Simulation summary

| Compound | Symmetry | Case | Method | Remark | Result | lab value |
|---|---|---|---|---|---|---|
| TaPtS2Se2 | C2/m, #12 | - | LDA | doubtful: it includes the strain energy of another functional's geometry | E_form -0.53 eV/atom | - |
| MoCr3O8 | P2/m | - | revPBE | - | density of electronic states g(E) within roughly 0.4 eV on either side of the Fermi level 0.331 states/eV per atom; degree of spin polarisation around E_F 64.55 %; maximum site-projected spin moment 2.107 μB | - |
| ordered Mg0.5Cd0.5S | P3m1, #156 | - | LDA | - | stiffness matrix element C33 95.16 GPa; stiffness matrix element C44 15.69 GPa | - |
| ordered SnS0.25Se1.75 | Pm, #6 | same cell size and shape as Mo4SSe7 | r²SCAN | - | density of electronic states g(E) within roughly 0.4 eV on either side of the Fermi level 0.456 states/eV per atom | - |
| trimanganese tellurate | R-3, #148 | - | PBE+U | - | maximum site-projected spin moment 4.620 μB | - |
| barium ruthenium tantalum oxide Ba2RuTaO6 | P4/mmm, #123 | - | PBE | - | density of electronic states g(E) within roughly 0.2 eV on either side of the Fermi level 0.290 states/eV per atom; degree of spin polarisation around E_F -37.57 %; maximum site-projected spin moment 0.766 μB | - |
| Li2SnN2 | P-3m1 | +1.12% shear strain between [0001] and [1-100] | r²SCAN+rVV10 | - | calculated bandgap 2.57 eV | - |
| Al2ScN3 | P3m1 | +4.5% uniaxial strain along [1-100] | PBEsol | doubtful | direction-averaged hole mass m_h (harmonic mean) 2.351 mₑ | - |
| fcc gold | - | - | WC | - | incompressibility 173 GPa | bulk modulus 173.5 GPa (single crystal, from literature single-crystal elastic constants) |
| ScIn2AlO6 | R3 | - | vdW-DF-C09 | - | lowest zone-centre optic mode frequency (negative when imaginary) 149.4 1/cm | - |
| K3Co2F9 | P63/mmc | - | r²SCAN | - | magnetic moment per atom 0.57 Bohr magnetons per atom | - |
| lithium hexafluoroarsenate(V) | R-3, #148 | - | r²SCAN | - | c-axis lattice parameter 13.04 Å; mean nearest-neighbor separation 1.776 Å; minimum first-shell distance around As 1.743 Å; d_max from As to its first coordination shell 1.743 Å | a = 5.016, c = 13.028 Å (powder XRD) |
| PbAlGeH | P3m1, #156 | uniaxially strained by -1.5% along [0001] | LDA | - | calculated bandgap 0.00 eV | - |
| Ta3SbN4O4 | Cm, #8 | - | PBEsol | - | E_form -1.59 eV/atom | - |
| Sc5N3P2 | R-3m, #166 | - | PBE | doubtful: it includes the strain energy of another functional's geometry | E_form -1.57 eV/atom | - |
| FeCo3PtNi3 | P4mm | - | EAM (force field) | - | lowest zone-centre optic mode frequency (negative when imaginary) 115.6 1/cm | - |
| lutetium gallium oxide LuGaO3 | P63/mmc, #194 | uniaxially strained by -3.6% along [1-100] | PBE0@PBE | - | calculated bandgap 5.26 eV | - |
| Be3ZnO3Te | Pm | - | PBEsol | - | cell volume per atom 13.9 A^3/atom | - |
| InGaP2 | P3m1 | - | PBE | - | cell volume per atom 23.6 A^3/atom | - |
| bismuth orthotantalate | P-4m2, #115 | - | HSE06@PBE | - | calculated direct gap E_g,dir 2.746 eV | BiTaO4 (P-1): band gap 2.77 eV (powder, UV-visible diffuse reflectance) |
| BiSbTe3 | - | freestanding sheet, in-plane ε_xx = ε_yy = +6% | PBE+D3 | doubtful | valence band maximum below the vacuum level 4.66 eV | - |
| zirconium(II) chloride | Fm-3m, #225 | - | PBE | - | calculated bandgap 0.00 eV | - |
| Be-Cu compound Be2Cu | Fd-3m, #227 | - | PBE | - | a-axis lattice constant 5.993 Å; crystal density 5.035 g/cm3; mean nearest-neighbor separation 2.241 Å | a = 5.95 Å (Cu2Mg type (C15)) |
| ReSTe | - | freestanding sheet | PBEsol | doubtful | work function φ 4.65 eV | - |
| Ru-Co compound Ru3Co | Imm2, #44 | uniaxially strained by +1.5% along [010] | PBEsol | - | density of electronic states g(E) within roughly 0.2 eV on either side of the Fermi level 1.058 states/eV per atom; Fermi velocity averaged over the Fermi surface 3.941 10⁵ m/s; degree of spin polarisation around E_F 4.79 %; maximum site-projected spin moment 0.719 μB; E_strained − E_unstrained 4.519 meV/atom; uniaxial stress (tension positive) 7.771 GPa | - |
| Hf-Ti compound HfTi2 | C2/m, #12 | uniaxially strained by -2.4% along [001] | PBE | - | a-axis lattice constant 11.00 Å; cell length b 3.086 Å; c-axis lattice parameter 6.900 Å; crystal density 7.997 g/cm3; mean nearest-neighbor separation 2.897 Å; minimum first-shell distance around Hf 2.951 Å | - |
| Rb2Cu2Ti2PN3 | Fmm2, #42 | - | PW91 | - | cell volume per atom 19.1 A^3/atom | - |
| tin hafnium oxide SnHf3O8 | C2/m, #12 | - | SevenNet-l3i5 (machine-learned potential) | - | cell volume per atom 12.7 A^3/atom | - |
| Ag-Cu-Sn compound Ag2CuSn | Pmn21, #31 | under biaxial strain of -1.6% in the (100) plane | LDA | - | density of electronic states g(E) within roughly 0.2 eV on either side of the Fermi level 0.249 states/eV per atom | - |
| iridium antimonide Ir2Sb | Fm-3m, #225 | - | AM05 | - | lowest zone-centre optic mode frequency (negative when imaginary) 154.4 1/cm | - |
| LaYSc2O6 | P-3m1 | - | MACE-MPA-0 (machine-learned potential) | - | cell volume per atom 14.5 A^3/atom | - |
| AlBNAs | P-6m2 | on the lattice of GaBNAs | PBE+D3(BJ) | - | mean nearest-neighbor separation 1.902 Å; average distance from the Al site to its 3 nearest neighbors 1.902 Å | - |